Task: estimate the DFT (LDA) result for HfZrTiTe6 (P3m1).
Answer: E_f -0.82 eV atom⁻¹

Experiment gives SnS2 (P-3m1) a formation enthalpy of -150 kJ/mol (298 K, thermochemical tables).
Task: estimate the rev-vdW-DF2 result for tin disulfide (Fd-3m).
Answer: E_f -0.53 eV atom⁻¹

Q: What does r2SCAN+D3(BJ) give for RhInBr₆ (C2)?
A: The E_f is -1.00 eV atom⁻¹.

Task: estimate the AM05 result for manganese disilicide (P6₂22) (remark: doubtful: it includes the strain energy of another functional's geometry).
Answer: E_f -0.44 eV atom⁻¹

Q: What does DFT (LDA) give for In₅AlP₄Sb₂ (P3m1) (remark: doubtful: it includes the strain energy of another functional's geometry)?
A: The E_f is -0.15 eV atom⁻¹.

Q: What does DFT-PBEsol give for GaScIn₂N₄ (C2/m)?
A: The E_f is -0.41 eV atom⁻¹.

Q: What does MACE-MPA-0 (machine-learned potential) give for Ru2Rh (I4/mmm)?
A: The E_f is 0.06 eV atom⁻¹.

Q: What does DFT-HSE06 give for Mg3Pt2CuGa3 (P-62m)?
A: The E_f is -0.58 eV atom⁻¹.

Task: estimate the MS2 result for Cu₄Al (C2/m) (remark: doubtful: it includes the strain energy of another functional's geometry).
Answer: E_f -0.17 eV atom⁻¹

Q: What does DFT-PBEsol give for Pb₂HgSTe₂ (P-3m1)?
A: The E_f is -0.28 eV atom⁻¹.

Q: What does AM05 give for NbMoN (P4/nmm)?
A: The E_f is -0.87 eV atom⁻¹.

Task: estimate the DFT-PBEsol result for BeCN₂ (I-4m2).
Answer: E_f -0.52 eV atom⁻¹

Q: What does vdW-DF give for Mg₂Pb₄Se₅Te (P3m1)?
A: The E_f is -0.74 eV atom⁻¹.

Task: estimate the PBEsol+D3(BJ) result for ZnGaAlS₃O (P1) (remark: doubtful: it includes the strain energy of another functional's geometry).
Answer: E_f -1.19 eV atom⁻¹

Task: estimate the DFT-HSE06 result for LuScGe₂O₇ (C2).
Answer: E_f -2.69 eV atom⁻¹

Q: What does PET-MAD-S 1.6+D3(BJ) (machine-learned potential) give for TaRuP (F-43m)?
A: The E_f is -0.64 eV atom⁻¹.

In experiments on NaTaO3 (orthorhombic perovskite, Pnma), the formation enthalpy is -1378 kJ/mol (powder, 298 K, oxide melt solution calorimetry with thermochemical cycle).
Q: What does DFT-r2SCAN give for sodium tantalate (R-3)?
A: The E_f is -2.87 eV atom⁻¹.

Q: What does DFT-PBEsol give for Ta₂Nb₂VN₅ (P3m1)?
A: The E_f is -1.31 eV atom⁻¹.

Q: What does MS1 give for CaCdOSe (P6₃mc)?
A: The E_f is -1.69 eV atom⁻¹.

Task: estimate the PET-MAD-S 1.6 (machine-learned potential) result for Zn₄SnGe₃N₈ (P1).
Answer: E_f -0.30 eV atom⁻¹

Q: What does DFT-r2SCAN give for V₂Cu₃Ir₃ (P-6m2)?
A: The E_f is -0.25 eV atom⁻¹.

Task: estimate the rev-vdW-DF2 result for Cu₂Al₃ (I4/mmm).
Answer: E_f -0.12 eV atom⁻¹

Task: estimate the SOGGA11 result for Mo₄ZnSiC₂ (P-6m2).
Answer: E_f -0.22 eV atom⁻¹

Q: What does DFT-PBEsol give for Au₂Ga (P6₃/mmc)?
A: The E_f is -0.11 eV atom⁻¹.

Task: estimate the DFT-r2SCAN result for LaPdSn (P-6m2).
Answer: E_f -0.97 eV atom⁻¹

Q: What does r2SCAN+D3(BJ) give for WV₂S₅Te (Cm)?
A: The E_f is -0.92 eV atom⁻¹.

Task: estimate the DFT-PBEsol result for Sr2CdPbTe4 (P2/m).
Answer: E_f -0.97 eV atom⁻¹

Task: estimate the r2SCAN+SOC result for RbH₂SI (Pmma).
Answer: E_f -0.82 eV atom⁻¹

Task: estimate the PET-OMat-S (machine-learned potential) result for NaBaAs (P63/mmc).
Answer: E_f -0.76 eV atom⁻¹

Q: What does PET-OMAD-S (machine-learned potential) give for BeHgZnTe₃ (Imm2)?
A: The E_f is -0.26 eV atom⁻¹.

Task: estimate the SCAN result for Nb₄VW₃Al₄ (P2/m) (remark: doubtful: it includes the strain energy of another functional's geometry).
Answer: E_f -0.17 eV atom⁻¹

Q: What does SOGGA11 give for Na2SrSiO4 (I-42m) (remark: doubtful: it relaxed to a cell whose proportions differ from the given one's by over 8%)?
A: The E_f is -2.09 eV atom⁻¹.